Hf1 Se6 Zr2, S_Se defect in a sheet, site fraction 1/24 by HSE06 -> electron affinity 4.93 eV
rock-salt SnSe [Fm-3m], (001) surface, 14.9 Å film by PBEsol -> electron affinity 4.01 eV [observed: SnSe (orthorhombic (GeS-type, Pnma)): electron affinity = 4.03 eV ((100) face, photoemission plus optical absorption)]
ordered GaTe0.5Se0.5 [R3m, no. 160], sheet, layer number N = 1 by LDA (remark: doubtful) -> electron affinity 4.15 eV
Al1 As1 Ga2 Sb2 (010) surface [Imm2, no. 44], thickness t = 4.3 Å by PBE+D3(BJ) -> electron affinity 3.85 eV